First-principles data

crystal  symmetry  system  method  remark  result  lab value
tetragonal TiPd2  I4/mmm, No. 139  -  LDA (VWN)  -  density of electronic states g(E) within roughly 0.4 eV on either side of the Fermi level 0.665 states/eV per atom  -
PdAl2  -  (110) surface slab, ~15 Å thick  DFT-PBEsol  -  a-axis length 4.163 Å; cell length b 5.888 Å; mean nearest-neighbour (NN) spacing 2.521 Å; thickness t measured between outermost atomic centres 12.40 Å  -
rhombohedral NiO (nickelous oxide)  R-3m, No. 166  Rh(Ni) center, 1 out of 14  DD-RSH-CAM  doubtful  calculated largest E_g near the Fermi energy 1.478 eV  undoped NiO (R-3m): band gap 4.0 eV (powder, O K-edge x-ray emission and absorption)
BaSrRhO3  C2/m  N substituting for O (site 2 of 3), 1 in 18  DFT-HSE06  -  density of electronic states g(E) within roughly 0.4 eV on either side of the Fermi level 0.246 states/eV per atom  -
tetragonal MoCr4  I4/m, No. 87  V(Mo)⁰ center, supercell of 25 atoms, under molybdenum-rich conditions  DFT (LDA)  doubtful: it includes the strain energy of another functional's geometry  formation enthalpy 3.48 eV  -
tetragonal Ca5Se4Te  I4/m, No. 87  (001) facet, film thickness 9.0 Å  HSE12+SOC  -  VBM depth below vacuum 5.24 eV  -
tetragonal WRu3Si2  P4/mmm, No. 123  V(Ru)⁰ center (13-fold site), 24-atom host supercell  DFT-r2SCAN  -  average outward relaxation of the first-neighbor shell around the defect -0.022 Å; maximum host-atom displacement 0.090 Å  -
Nowotny–Juza LiMgAs  -  -  PET-OMAD-S (machine-learned potential)  -  volume 19.4 Å3/atom  -
orthorhombic SrCa5Sn10  Amm2, No. 38  -  SevenNet-0 (machine-learned potential)  -  G_VRH 5.44 GPa; Hill Young's modulus E_H 15.41 GPa; max. Γ phonon freq. (computed cell) 135.1 cm^-1; alloy formation enthalpy from the Cmcm parent compounds Sr3Sn5 and Ca3Sn5 6.367 meV atom⁻¹; Poisson's ratio ν_H in the Hill approximation 0.417; speed of sound (longitudinal, polycrystalline) 2.707 km s⁻¹  -
LiTlSSe  C2  Cl substituting for S, 1 in 10  DFT-r2SCAN  -  a-axis length 8.316 Å; cell length b 11.93 Å; cell parameter along the c axis 5.783 Å; average of the 4 shortest interatomic distances from the doping site 2.675 Å; ΔV_atom/V_atom 1.216 %  -
tetragonal BaPd2Au4  I4/mmm, No. 139  V(Ba)⁰ center, 28-atom supercell, referenced to the pure elements  PET-OMAD-S (machine-learned potential)  -  formation enthalpy 3.37 eV  -
powellite (calcium molybdenum oxide)  -  -  mBEEF  -  formation energy -2.83 eV atom⁻¹  formation enthalpy -1546 kJ/mol (powellite, tetragonal, 298 K)
Zr5Se4  I4/m  (110) surface, 21.9 Å film  DFT-PBEsol  -  specific surface energy 0.61 J/m²  -
tetragonal Pt2NiZn  I4/mmm, No. 139  (100) facet, film thickness 5.8 Å  DFT-r2SCAN  -  specific surface energy 2.03 J/m²  -
Sr2SnO4  Cmce  (110) surface, 7.8 Å film  r²SCAN+D3(BJ)  -  VBM depth below vacuum 5.12 eV  -
rhombohedral Ba3Ta2O8  R-3m, No. 166  Zr(Ta) center, 1 out of 4  DFT-HSE06  -  calculated largest E_g near the Fermi energy 4.976 eV; calculated highest occupied to lowest unoccupied eigenvalue gap 0.098 eV; cell spin magnetic moment 1 Bohr magnetons; largest local magnetic moment (spin contribution) 0.264 Bohr magnetons  -
orthorhombic W2Ru2Cu3Ni  Fmmm, No. 69  -  DFT-PBEsol  -  speed of sound (longitudinal, polycrystalline) 5.139 km s⁻¹; polycrystalline shear wave velocity 2.275 km s⁻¹; elastic Debye temperature θ_D 326.4 K  -
SrYPt2P2  P-3m1  -  DFT-HSE06  doubtful: it includes the strain energy of another functional's geometry  formation energy -1.41 eV atom⁻¹  -
tetragonal HgSe (mercury(II) selenide)  P4_2/mnm, No. 136  Ag(Hg) center, 1 out of 16  DFT-HSE06  doubtful  cell spin magnetic moment 0.250 Bohr magnetons; largest local magnetic moment (spin contribution) 0.031 Bohr magnetons  -
spinel zinc gallium oxide  -  Cd(Zn) center, 1 out of 8  DFT-HSE06  -  calculated largest E_g near the Fermi energy 4.233 eV; calculated highest occupied to lowest unoccupied eigenvalue gap 4.233 eV  -
tetragonal HfCo2B2  I4/mmm, No. 139  Rh(Co) center, x_Rh = 25%  TM  -  density of electronic states g(E) within roughly 0.4 eV on either side of the Fermi level 0.411 states/eV per atom  -
fluorite uranous oxide  -  -  PBEsol+U  -  largest local magnetic moment (spin contribution) 1.790 Bohr magnetons  ordered moment 1.8 μB (for U, neutron diffraction)
FeIr2Pd  R-3m  (11-20) surface, 6.7 Å film  DFT-PBEsol  -  calculated electronic band gap 0.00 eV  -
triclinic IrBiO4  P-1, No. 2  V(Ir)⁰ center, 36-atom host supercell  DFT-r2SCAN  -  density of electronic states g(E) within roughly 0.4 eV on either side of the Fermi level 0.471 states/eV per atom  -